Simulation summary

| crystal | space group | system | method | remark | result | expt. |
|---|---|---|---|---|---|---|
| AlN | P6_3/mmc | +0.75% [11-20] uniaxial strain | GGA-PBE | doubtful | average electron effective mass 0.43 mₑ | - |
| Zn2Mg5S7 | Immm | - | GGA-PBEsol | doubtful | hole effective mass (harmonic mean over directions) 0.598 mₑ | - |
| AgAu | P-6m2 | - | vdW-DF | doubtful | ⟨v_F⟩ 13.40 10⁵ m/s; energy relative to the CuPt-type phase 0.520 meV/atom | - |
| Na2FeO3 | Cmc21 | - | GGA-PBEsol | - | volume per atom 14 Å³ per atom | - |
| ZnAg2SiSe4 | P1 | - | GGA-PBE | - | average electron effective mass 0.10 mₑ | - |
| In2Sc2YN5 | Imm2 | +1% [100] uniaxial strain, lateral dimensions fixed | GGA-PBE | - | strain energy 1.302 meV/atom; tension-positive uniaxial stress 3.338 GPa | - |
| WTiLi2O6 | R3 | -1.2% [0001] uniaxial strain | GGA-PBE | - | a-axis lattice constant 5.125 angstrom; c-axis lattice parameter 13.55 angstrom; mass per unit volume 5.521 g/cm^3; average nearest-neighbour interatomic distance 1.892 angstrom; minimum distance from O to its nearest neighbors 1.844 angstrom; largest O–ligand distance in the first coordination shell 2.275 angstrom | - |
| Ge3C | R3m | - | GFN1-xTB (tight binding) | - | single-crystal elastic constant C33 197.4 GPa; single-crystal elastic constant C44 37.67 GPa; ν (Hill average) 0.362; Vickers hardness predicted by an empirical model 4.275 GPa; polycrystalline longitudinal sound velocity 5.058 km s⁻¹; shear sound speed (polycrystalline) 2.349 km s⁻¹ | - |
| SrKCO3F | P-6m2 | - | GGA-PBEsol | - | volume per atom 16 Å³ per atom | volume = 16.07 Å³/atom (293 K, diffraction) |
| ordered W0.5Mo0.5Se2 | P-3m1 | +1.5% biaxial strain parallel to (0001) | PET-OMAD-S+D3(BJ) (machine-learned potential) | - | strain energy 6.352 meV/atom; half-trace of the in-plane stress tensor (compression negative) 3.529 GPa | - |
| MoSSe | P-6m2 | - | optB88-vdW | - | hole effective mass (harmonic mean over directions) 0.782 mₑ | - |
| SbO2Br | P4/mmm | - | r²SCAN | doubtful | D(E) averaged from about 0.2 eV below to about 0.2 eV above E_F 0.325 states/eV per atom | - |
| Y2Sc2AlN5 | Cm | - | PET-OMat-S (machine-learned potential) | - | frequency of the lowest Γ-point optical mode (negative values denote imaginary frequencies) -245.4 1/cm | - |
| MnBaSb2 | I4/mmm | -1.5% [110] uniaxial strain | r²SCAN | - | magnetic moment 0.0 μB per atom | - |
| ZnGePAs | I2_12_12_1 | -2% [010] uniaxial strain | HSE06@PBE | - | theoretical VBM–CBM gap 1.3 eV | - |
| SnSi5 | I-4m2 | - | GGA-PBEsol | doubtful: differences from other cells or methods may come from unequal k-meshes, smearings or other settings | frequency of the lowest Γ-point optical mode (negative values denote imaginary frequencies) 81.15 1/cm | - |
| cubic TiSrO3 | Pm-3m | at p = 12 GPa | GGA-PBEsol | - | frequency of the lowest Γ-point optical mode (negative values denote imaginary frequencies) 115.2 1/cm; orientationally averaged electronic relative permittivity ε_r,∞ 6.216; directionally averaged long-wavelength refractive index 2.493; birefringence (n_e − n_o) 0.000 | TiSrO3 (Pm-3m) at ambient pressure: electronic permittivity = 6.1 (refractive index squared); TiSrO3 (cubic, Pm-3m) at ambient pressure: refractive index = 2.409 (at 589 nm, synthetic); TiSrO3 (phase not stated) at ambient pressure: size of the birefringence = 0.0024 (single crystal, fully 18O-substituted, approximate low-temperature maximum, under 1.40 kV/cm along [110], rotating analyzer) |
| Ti3WCN3 | P3m1 | +1.5% [11-20] uniaxial strain, lateral dimensions fixed | GGA-PBEsol | - | theoretical VBM–CBM gap 0.0 eV | - |
| NbZrN2 | P4/mmm | +2.4% biaxial strain parallel to (001) | MACE-MPA-0 (machine-learned potential) | - | volume per atom 12 Å³ per atom | - |
| FeB-type TiSi | - | at p = 6 GPa | PW91 | - | D(E) averaged from about 0.2 eV below to about 0.2 eV above E_F 0.297 states/eV per atom | - |
| TiSi2O6 | C222 | - | rigid-ion Morse (force field) | - | volume per atom 16 Å³ per atom | - |
| GeSe | P6_3/mmc | - | rev-vdW-DF2 | - | volume per atom 23 Å³ per atom | GeSe (Pnma): volume = 22.91 Å³/atom (diffraction) |
| Bi3SbTe6 | Pm | +2.4% [100] uniaxial strain | r2SCAN+D3(BJ) | - | largest Sb–ligand distance in the first coordination shell 3.267 angstrom; mean transverse strain ε_trans -0.794 % | - |
| InTiLa2O6 | P4/mmm | - | r²SCAN | doubtful | D(E) averaged from about 0.2 eV below to about 0.2 eV above E_F 0.405 states/eV per atom | - |